Calculated properties

When TlBa2NbO6 [Fm-3m, No. 225] is calculated with DFT-HSE06, the computed least direct gap is 3.97 eV.

When Ba4Sm2Cu5SbO14 [P4/mbm, No. 127] is calculated with DFT-r2SCAN, the shear modulus is 56 GPa and the Young's modulus is 146 GPa.

When the (110) CaTh2Ge2 surface [P4/mbm, No. 127] is calculated with DFT-r2SCAN, the work function is 2.95 eV.

When Mo13N18 [P-62m, No. 189] is calculated with DFT-r2SCAN, the density is 7.93 g/cm³, the cohesive energy is 5.67 eV/atom and the states at Fermi level is 0.07 per eV per atom.

Experimentally, Ga0.75Al0.25As (alloy, F-43m) has a band gap of 1.81 eV (film, 300 K, direct, reflectivity). We ran DFT-HSE06 on luzonite-type Ga0.75Al0.25As and found that its computed least direct gap is 1.74 eV.

When ordered Sn0.875Ge0.125O2 [Immm, No. 71] is calculated with DFT-r2SCAN, the density is 6.84 g/cm³, the energy above competing phases is 20 meV/atom and the cohesive energy is 4.85 eV/atom.

We ran DFT-r2SCAN on VRu3Ir2 [P1, No. 1] and found that its bulk modulus is 334 GPa.

When CsCdAs [P-6m2, No. 187] is calculated with DFT-HSE06, the computed least direct gap is 0.59 eV.

We ran r2SCANh on NaDyO2 [I41/amd, No. 141] and found that its volume is 13.4 Å³ per atom.

We ran DFT-r2SCAN on Ni2TiTe2 [Pnma, No. 62] and found that its energy of formation is -0.48 eV per atom.

When Ca17CuMo5ReO36 [P1] is calculated with DFT-r2SCAN, the density is 3.99 g/cm³ and the energy above competing phases is 17 meV/atom.

When V6WRu [P4/mmm, No. 123] is calculated with DFT-r2SCAN, the volume is 13.5 Å³ per atom.

We ran DFT-r2SCAN on N at an interstitial site (N_i) in TbCuSi [P63/mmc, No. 194] (remark: in a cell of 18 atoms) and found that its binding energy of one added N atom is 1.17 eV and its volume that one added N atom takes up is 5.7 Å³.

When high-temperature YBO3 [C2/c, No. 15] is calculated with PBEsol ΔSCF, scaled to measurement, the estimated energy of Ce³⁺'s lowest 4f-5d absorption is 3.66 eV.

We ran DFT-r2SCAN on ScAl(BO3)2 [R-3, No. 148] and found that its net moment is 0.00 μB per atom.

We ran DFT-r2SCAN on ordered inverse spinel Zn2SnO4 [P4122, No. 91] and found that its volume is 11.6 Å³ per atom.